Simulation summary

brannerite UTi₂O₆ by PBEsol+SOC -> magnetic moment per atom 0.2 μ_B/atom
cubic TaZn₇ (Fm-3m, no. 225) by PBEsol -> mean atomic volume 15 Å^3/atom
triclinic C₄H₅BrN₂O (P-1, no. 2), biaxially strained by -1% in the (001) plane by HSE06+D3 -> computed energy gap 5.2 eV
tetragonal LiMgPdSn (P4₂22, no. 93) by r2SCAN -> mean atomic volume 17 Å^3/atom [measured: LiMgPdSn (F-43m): volume = 16.54 Å³/atom (diffraction)]